Calculated properties

r2SCAN meta-GGA run on LaIr₃Ge₂ (P6/mmm) finished: ΔEf = -0.72 eV/atom
DFT-LDA run on TaAs (I4₁md), +3% shear strain between [001] and [110] (remark: without LO-TO splitting) finished: highest Γ-point phonon frequency = 266 cm-1; vs experiment: TaAs (I41md): highest zone-centre phonon 261 cm⁻¹ (at room temperature, by polarised Raman scattering, on a single crystal)
B3LYP run on CsZn₄P₂As (P4/mmm) finished: calculated band-gap energy = 1.25 eV
SevenNet-0 (machine-learned potential) run on CeScSi (I4/mmm), -3% biaxial strain in the (001) plane finished: V/N = 23.0 Å3/atom; vs experiment: unstrained CeScSi (I4/mmm): volume 24.26 Å³/atom (diffraction)